MACE-MPA-0 (machine-learned potential) predicts that monoclinic Ga4PAsSb2 [Cm] has a lowest optical phonon at the zone centre (negative if imaginary) of 50.29 cm⁻¹.

MACE-MPA-0 (machine-learned potential) gives Ni4Sb3S5 [R3] a lowest optical phonon at the zone centre (negative if imaginary) of 94.61 cm⁻¹.

MACE-MPA-0 (machine-learned potential) predicts that orthorhombic SnSi5 [Imm2] (under 0.5 GPa pressure) has a lowest optical phonon at the zone centre (negative if imaginary) of 105.0 cm⁻¹.

GGA-PBEsol gives rhombohedral Al5GaN6 [R3] (in the unit cell of InAl5N6) a lowest optical phonon at the zone centre (negative if imaginary) of 198.8 cm⁻¹, a mean electronic relative permittivity of 4.880, a long-wavelength refractive index (mean over directions) of 2.209 and a birefringence (extraordinary less ordinary index) of 0.046.

MEAM (force field) predicts that trigonal Co2Mn [P-3m1] (under 7.5 GPa pressure) has a lowest optical phonon at the zone centre (negative if imaginary) of 113.3 cm⁻¹.

PET-OMat-S (machine-learned potential) gives monoclinic ordered Ga0.5Al0.5Sb [P2/m] a lowest optical phonon at the zone centre (negative if imaginary) of 34.44 cm⁻¹.

GGA-PBE predicts that NaCl-type NaBr (uniaxially strained by +3% along [001], zero transverse strain) has a lowest optical phonon at the zone centre (negative if imaginary) of 90.27 cm⁻¹, a mean electronic relative permittivity of 2.801, a long-wavelength refractive index (mean over directions) of 1.674 and a birefringence (extraordinary less ordinary index) of 0.000. Measurements on unstrained NaBr (B1, Fm-3m) find a refractive index of 1.6412 (at 589 nm). Measurements on unstrained NaBr (Fm-3m) find an electronic permittivity of 2.6.

PBE+D3(BJ) gives trigonal AlB3N3P [P3m1] a lowest optical phonon at the zone centre (negative if imaginary) of 86.07 cm⁻¹.